Simulation summary

We ran PBEsol+D3(BJ) on GaKF4 (I4/mcm) (on the lattice of KAuF4) and found that its calculated minimum direct energy gap is 4.449 eV.

When YN (Fm-3m) (on the lattice of InN) is calculated with RPBE (remark: doubtful: the gap is so narrow that the bands may be crossed or inverted), the calculated minimum direct energy gap is 0.408 eV. Experimentally, unstrained YN (Fm-3m) has a smallest direct gap of 1.45 eV (powder, optical absorption edge).